Formula  Symmetry  System  Method  Remark  Magnetic moment [Bohr magnetons per atom]  experimental value
CaRhPtO6  P312  -  DFT-PBEsol  -  0.31  -
MgMn₂HgTe₄  Pm  -  DFT-PBEsol  not the ground state  1.25  -
Rh₂Co₄AlGa₅  I4/mmm  -  DFT-PBEsol  -  0.07  -
NaRuF₆  R-3  -  DFT (LDA)  -  0.38  -
CsVI₃  P6₃/mmc  -  DFT-PBEsol  not the ground state  0.60  -
VPt  Pm-3m  -  DFT-r2SCAN  -  1.28  -
Mg2OsRuO8  P2  -  HSE03  -  0.17  -
quaternary Heusler MnCoNiSn  F-43m  +1% biaxial strain in the (001) plane  HISS  -  1.54  unstrained MnCoNiSn (F-43m): saturation moment per atom = 1.2 μB (5 K, magnetisation isotherm to 50 kOe)
Sc3RuLi2  P4/mmm  -  DFT-HSE06  doubtful  0.12  -
MgMn2Se2Te  Imm2  -  PBEsol+SOC  not the ground state  1.67  -
ZnCrO₃  R-3  -  r2SCAN+rVV10  -  0.40  -
Mn₄SSeTe₂  R3m  on the lattice of Zn4SSeTe2  HISS  -  2.50  -
AlB2-type CrB₂  -  -  SCAN  -  0.68  -
NiRe₂O₈  P-3m1  +3% biaxial strain in the (0001) plane  r2SCAN+rVV10+SOC  -  0.18  -
pyrochlore Lu₂V₂O₇  -  -  LDA+U  -  0.18  saturation moment per atom = 0.169 μB (pyrochlore, 4.2 K)
Ni₃Co₂Cu  P-3m1  -  DFT-PBEsol  -  0.82  -
Ta₂CrCo  Fm-3m  on the lattice of Ta2CrRu  GAM  -  0.28  -
V₃Co₄Zn  R-3m  -  r2SCAN+rVV10  -  0.62  -
NiZrF6  R-3  -  DFT-HSE06  -  0.25  -
Mn₂FeAl₃  P4/mmm  +2.25% shear strain between [001] and [110]  v2-sregTM  -  0.71  -
CeAu2Si2  I4/mmm  -  DFT-HSE06  -  0.21  -
Ti₃Cu  Fm-3m  -  DFT (LDA)  -  0.00  -
LaCoP  I4₁md  on the lattice of LaRhP  r2SCAN+rVV10  -  0.34  -
NaTbO₂  I4₁/amd  -0.5% biaxial strain in the (001) plane  LDA (VWN)  -  1.50  -